{"formula": "Ba2TeSeO6", "sg": "No. 6", "xc": "PBEsol", "formation energy [eV atom⁻¹]": -2.01}
{"formula": "PtSiCSn", "sg": "No. 156", "xc": "rVV10", "formation energy [eV atom⁻¹]": 0.17}
{"formula": "NbWO4", "sg": "No. 119", "xc": "LDA", "formation energy [eV atom⁻¹]": -2.60}
{"formula": "ordered Ga0.25Al0.75As", "sg": "No. 25", "xc": "LDA", "remark": "doubtful: it includes the strain energy of another functional's geometry", "formation energy [eV atom⁻¹]": -0.15}
{"formula": "Li2Ba3V4O13", "sg": "No. 139", "xc": "PBE+U", "formation energy [eV atom⁻¹]": -2.67}
{"formula": "SnGe", "sg": "P63/mmc", "xc": "LDA", "remark": "doubtful: it relaxed to a cell whose proportions differ from the given one's by over 8%", "formation energy [eV atom⁻¹]": 0.15}
{"formula": "Mg4GeSiO8", "sg": "F-43m", "xc": "PBEsol", "formation energy [eV atom⁻¹]": -2.66}
{"formula": "wurtzite zinc(II) sulfide", "sg": "No. 186", "case": "started as wurtzite", "xc": "LDA", "remark": "doubtful: it includes the strain energy of another functional's geometry", "formation energy [eV atom⁻¹]": -0.87, "measured": "ZnS (F-43m): formation enthalpy = -206.1 kJ/mol"}